{"compound": "Al5NAs4", "space_group": "R3m", "method": "PBEsol+D3(BJ)", "cell volume per atom [A^3/atom]": 20.0}
{"compound": "ordered InAs0.25Sb0.75", "space_group": "P-4m2", "method": "DFT-LDA", "cell volume per atom [A^3/atom]": 32.2}
{"compound": "MnSe", "space_group": "P6_3/mmc", "method": "DFT (PBEsol)", "remark": "doubtful", "formation enthalpy [eV per atom]": -0.34, "experiment": "MnSe (cubic, Fm-3m): formation enthalpy -149 kJ/mol (298 K)"}
{"compound": "Fe2N", "space_group": "P-31m", "method": "optB88-vdW", "electronic DOS in a window of about ±0.2 eV centered on the Fermi energy [states/eV per atom]": 1.088, "spin polarisation near the Fermi level [%]": -51.08, "maximum local spin moment [μB]": 1.370, "experiment": "Fe2N (Pbcn): ordered moment 0.06 μB (for Fe, average moment per Fe)"}
{"compound": "ordered Bi2Te1.5S0.5Se", "space_group": "Pm", "system": "-3% uniaxial strain along [001]", "method": "HSE06@PBE", "computed smallest direct gap [eV]": 0.931}
{"compound": "ScPb2TaO6", "space_group": "P4/mmm", "system": "started as Pmmm", "method": "SevenNet-l3i5 (machine-learned potential)", "formation enthalpy [eV per atom]": -2.33}
{"compound": "Mg3F2Br4", "space_group": "I4/mmm", "system": "+2.4% biaxial strain in the (001) plane, other dimensions held", "method": "DFT (PBEsol)", "average nearest-neighbor distance ⟨d_NN⟩ [angstrom]": 2.262, "shortest F–X distance (X in the first shell) [angstrom]": 1.892, "maximum first-shell F–neighbour separation r_max [angstrom]": 1.892}
{"compound": "Fe4HgPb", "space_group": "P-6m2", "system": "on the lattice of Ru4HgPb", "method": "DFT (PBEsol)", "electronic DOS in a window of about ±0.2 eV centered on the Fermi energy [states/eV per atom]": 1.071, "spin polarisation near the Fermi level [%]": -67.16, "maximum local spin moment [μB]": 2.748}
{"compound": "SnSi2Ge3", "space_group": "P3m1", "system": "+1% uniaxial strain along [0001]", "method": "SevenNet-l3i5 (machine-learned potential)", "cell volume per atom [A^3/atom]": 24.3}
{"compound": "AlAgCu", "space_group": "Imma", "method": "EAM (force field)", "K_0 [GPa]": 101}
{"compound": "ordered In0.75Ga0.25N", "space_group": "P3m1", "method": "vdW-DF-cx", "remark": "doubtful: it includes the strain energy of another functional's geometry", "energy difference ΔE with respect to the Pm phase [meV atom⁻¹]": 18.01}
{"compound": "ordered In0.8Ga0.2P0.6As0.4", "space_group": "R3m", "system": "+1.2% biaxial strain in the (0001) plane", "method": "DFT (PBEsol)", "strain along the (0001) plane normal [%]": -0.683}